Calculated properties

Task: estimate the r2SCAN result for Hf5RhSb2 (I4/mcm).
Answer: E_form -0.61 eV atom⁻¹

Task: estimate the r2SCAN result for MnPd3Ge2 (P-62m).
Answer: E_form -0.45 eV atom⁻¹

Task: estimate the r2SCAN+rVV10 result for WS7F48 (Im-3m).
Answer: E_form -2.05 eV atom⁻¹

Q: What does r2SCAN give for Co14Au (P4_2/mnm)?
A: The E_form is 0.15 eV atom⁻¹.

Task: estimate the r2SCANh result for platinum diarsenide (Pa-3).
Answer: E_form -0.64 eV atom⁻¹
Measurements on PtAs2 (Pa-3) find a formation enthalpy of -175.7 kJ/mol, or -0.6071 eV/atom (powder, 298 K, torsion effusion decomposition pressures).

Task: estimate the r2SCAN+rVV10 result for sodium triphosphate (C2/c).
Answer: E_form -2.45 eV atom⁻¹
As measured, Na5P3O10 (C2/c) has a formation enthalpy of -1054 kcal/mol (form II, 298 K).

Task: estimate the r2SCAN result for ZrOsAs (Pnma).
Answer: E_form -0.71 eV atom⁻¹

Task: estimate the r2SCAN result for Pb24O47(OH) (Pm) (spin-restricted).
Answer: E_form -0.98 eV atom⁻¹

Task: estimate the r2SCAN+rVV10 result for BaLa2Te4 (I-42d).
Answer: E_form -1.96 eV atom⁻¹

Task: estimate the r2SCANh result for Sc3InNb4(PO4)8(SO4)4 (P1).
Answer: E_form -2.47 eV atom⁻¹

Q: What does r2SCAN+U give for ordered CrSn0.75Ge0.25P2O8 (Cm)?
A: The E_form is -2.24 eV atom⁻¹.

Task: estimate the r2SCAN+U result for Li2CuW2O8 (P-1).
Answer: E_form -2.09 eV atom⁻¹

Q: What does r2SCAN give for Li4WO5 (I4)?
A: The E_form is -2.37 eV atom⁻¹.

Q: What does r2SCAN give for LaMgNi2 (Pnma)?
A: The E_form is -0.20 eV atom⁻¹.

Q: What does r2SCAN+rVV10 give for CuGeAs2 (I-42d)?
A: The E_form is -0.01 eV atom⁻¹.

Task: estimate the r2SCAN result for Zr3Fe4Ge4 (Immm).
Answer: E_form -0.49 eV atom⁻¹

Q: What does r2SCANh give for strontium nitride (Ia-3)?
A: The E_form is -0.63 eV atom⁻¹.
Measurements on Sr3N2 (phase not stated) find a formation enthalpy of -93.5 kcal/mol (298 K).

Task: estimate the r2SCAN result for BaHf4N6 (C2/m).
Answer: E_form -1.78 eV atom⁻¹

Q: What does r2SCAN give for K2In4O7 (P-31m)?
A: The E_form is -1.77 eV atom⁻¹.

Task: estimate the r2SCAN result for Ag2HgSiS4 (I-42m).
Answer: E_form -0.41 eV atom⁻¹

Q: What does r2SCAN+rVV10 give for Hf2N2S (P-3m1)?
A: The E_form is -2.04 eV atom⁻¹.

Task: estimate the r2SCAN result for Sr9In3O2 (P-3m1).
Answer: E_form -1.11 eV atom⁻¹

Task: estimate the HSE06+D3 result for Au2GeTe2S (Cmc2_1).
Answer: E_form 0.03 eV atom⁻¹

Q: What does r2SCAN give for Er3Cu4Ge4 (Immm)?
A: The E_form is -0.69 eV atom⁻¹.